1. 3R-tungsten disulfide, free-standing 2D crystal, 1 layer: vdW-DF-cx ionization potential (IP) 5.8 eV; vs measured: WS2 (R3m): ionisation energy = 5.74 eV (film, 1 layer)
2. LaAgF4 (R-3m), (11-20) surface, 8.3 Å film: PBEsol+D3(BJ) ionization potential (IP) 5.1 eV
3. SrAl₂Si₂(112̄0) (P3̄m1), 10.4 Å film: GGA-PBEsol ionization potential (IP) 3.6 eV
4. PbGeSSe(100) (Pmn2₁), 10.2 Å film: revTPSS ionization potential (IP) 4.4 eV
5. SnSi₂Ge₃(112̄0) (P3m1), 8.1 Å film, hydrogen-capped: GGA-PBEsol ionization potential (IP) 4.5 eV
6. ordered MgS₀.₅Se₀.₅(110) (P4/mmm), 10.6 Å film: LDA ionization potential (IP) 5.6 eV
7. LaAgOS (lanthanum silver oxysulfide) (P4/nmm), (100)-oriented surface, 8.1 Å film: GGA-PBEsol ionization potential (IP) 4.0 eV
8. GaTaO₄ (gallium tantalate) (I4₁/amd), (110)-oriented surface, 9.1 Å film: HSE06@PBE ionization potential (IP) 8.8 eV
9. ordered Ga₀.₇₅Al₀.₂₅As(010) (Cm), 4.1 Å film: PBE+D3(BJ) ionization potential (IP) 5.2 eV
10. RbLaF₄(112̄0) (R3̄m), 4.2 Å film: LDA ionization potential (IP) 7.5 eV
11. B₃N₂P(100) (Imm2), 5.5 Å film: LDA ionization potential (IP) 6.1 eV
12. cubic KBH4 (F-43m), (001) surface, 10.0 Å film: GGA-PBE ionization potential (IP) 6.7 eV
13. wurtzite InAs (P63mc), (11-20) surface, 10.7 Å film: LDA ionization potential (IP) 5.1 eV; vs measured: InAs (F-43m): ionisation energy = 5.3 eV (photoemission threshold)
14. antifluorite sodium telluride(110), 10.4 Å film: HSE06@PBE ionization potential (IP) 5.2 eV
15. ordered Sn₀.₅Si₀.₅O₂(010) (Cmmm), 6.5 Å film: GGA-PBEsol ionization potential (IP) 7.5 eV
16. Li₃Bi (lithium bismuthide) (P6₃/mmc), (0001)-oriented surface, 8.5 Å film: r2SCAN+D3(BJ) ionization potential (IP) 3.2 eV; vs measured: Li3Bi (Fm-3m): ionisation energy = 3.6 eV (photoemissive threshold)
17. AuAlSe₂ (Pmn2₁), free-standing 2D crystal, 1 layer: PBE+D3 (remark: doubtful) ionization potential (IP) 5.2 eV
18. Li₂ClF(110) (P4/mmm), 21.2 Å film: LDA ionization potential (IP) 7.6 eV
19. quartz (silica) (P3₁21), (0001)-oriented surface, 7.4 Å film: PBE+D3 ionization potential (IP) 8.5 eV; vs measured: SiO2 (amorphous): ionisation energy = 9.4 eV
20. rutile titanium dioxide(110) (P4₂/mnm), 9.7 Å film: GGA-PBEsol ionization potential (IP) 7.4 eV; vs measured: ionisation energy = 8 eV ((110) face)
21. BiSbTe₂Se, free-standing 2D crystal: HSE06@PBE (remark: doubtful) ionization potential (IP) 5.5 eV
22. Cs₂LiVS₄(100) (Fddd), 4.4 Å film: revPBE ionization potential (IP) 3.6 eV
23. WSSe (C2/m), sheet, 2 layers: PBE+D3(BJ) ionization potential (IP) 5.1 eV
24. ZrS₂ (zirconium disulfide) (P6₃mc), free-standing 2D crystal, 3 layers: r2SCAN+rVV10 (remark: doubtful) ionization potential (IP) 6.6 eV; vs measured: ZrS2 (P-3m1): ionisation energy = 6.9 eV (single crystal, (001) face, photoemission threshold)
25. In₂GaP₂As(010) (Imm2), 6.1 Å film: HSE06@PBE ionization potential (IP) 5.3 eV
26. 1T-PtSe2 (P-3m1), sheet, 1 layer: GGA-PBE ionization potential (IP) 5.6 eV
27. ZnSnO₃ (zinc metastannate) (C2/m), (100)-oriented surface, 19.0 Å film: GGA-PBEsol ionization potential (IP) 6.1 eV
28. MgZnSSe(112̄0) (P3m1), 6.1 Å film: GGA-PBE ionization potential (IP) 6.1 eV
29. beta-silicon nitride(0001) (P6₃/m), 7.3 Å film: GGA-PBE ionization potential (IP) 5.8 eV
30. ordered GeS₀.₇₅Se₁.₂₅(100) (C2), 5.1 Å film: GGA-PBEsol ionization potential (IP) 5.6 eV
31. skippenite (Bi₂Se₂Te), free-standing 2D crystal, 1 layer: r2SCAN+D3(BJ) ionization potential (IP) 6.2 eV
32. GaP (gallium phosphide), (110)-oriented film, about 10 Å thick, with As for the outermost P: GGA-PBEsol ionization potential (IP) 5.0 eV